We ran DFT (PBEsol) on Ga2NP (Pmc21, no. 26) and found that its theoretical VBM–CBM gap is 0.1 eV. When AlB2-type VB2 (P6/mmm, no. 191) (+0.75% strain applied along the [11-20] axis) is calculated with DFT (r2SCAN), the electrical resistivity at 300 K is 8 μΩ-cm. Experimentally, unstrained VB2 (P6/mmm) has a resistivity of 13 μΩ cm. We ran DFT (PBE) on MgZnSSe (R3m, no. 160) and found that its theoretical minimum direct band gap is 1.653 eV. We ran DFT (PBEsol) on half-Heusler YNiSb (under 1 GPa pressure) and found that its cell length a is 6.251 Å, its crystal density is 7.325 g/cm³, its mean nearest-neighbour distance is 2.707 Å, its shortest Ni nearest-neighbour distance is 2.707 Å, its maximum first-shell bond length around nickel is 2.707 Å and its (V − V_0)/V_0 is -0.939 %. Experiment gives YNiSb (F-43m) at ambient pressure a = 6.312 Å (diffraction). We ran DFT (PBEsol) on TiSiC2 (P-4m2, no. 115) (-2% (110) biaxial strain) and found that its cell length a is 3.188 Å, its lattice parameter c is 4.514 Å, its crystal density is 3.623 g/cm³, its mean nearest-neighbour distance is 1.928 Å, its shortest Si nearest-neighbour distance is 1.902 Å and its maximum first-shell bond length around silicon is 1.902 Å. We ran DFT (PBEsol) on LaSe (Fm-3m, no. 225) (using the LaS cell parameters) and found that its mean nearest-neighbour distance is 2.903 Å and its average Se-site bond length (6 nearest neighbors) is 2.903 Å. When LuAl3 (Pm-3m, no. 221) (using the ScAl3 cell parameters) is calculated with DFT (PBEsol), the electrical resistivity at 300 K is 6 μΩ-cm. When CaCl2-type CaBr2 is calculated with DFT (PBE), the effective mass of electrons is 0.84 m_0. We ran DFT (r2SCAN) on AlB2-type TaB2 (P6/mmm, no. 191) and found that its elastic stiffness coefficient c13 is 212.1 GPa, its elastic stiffness coefficient c33 is 461.9 GPa, its elastic stiffness coefficient c44 is 228.8 GPa, its ħω_p (directional average) is 9.348 eV, its unscreened plasma energy in the basal plane is 9.204 eV and its ħω_p,c is 9.629 eV. We ran MACE-MPA-0 (machine-learned potential) on TiVCN (P3m1) and found that its min. optical phonon freq. at Γ (imag. as negative) is 206.2 cm^-1. We ran DFT (LDA) on NaTl-type LiZn and found that its atomic volume is 13 Å^3/atom. When LiZn (Fd-3m) is measured, the volume is 15.14 Å³/atom (diffraction). We ran DFT (PBEsol) on TaMoN (P3m1, no. 156) (remark: without LO-TO splitting) and found that its highest phonon wavenumber at q = 0 (without LO–TO splitting) is 505 cm^-1.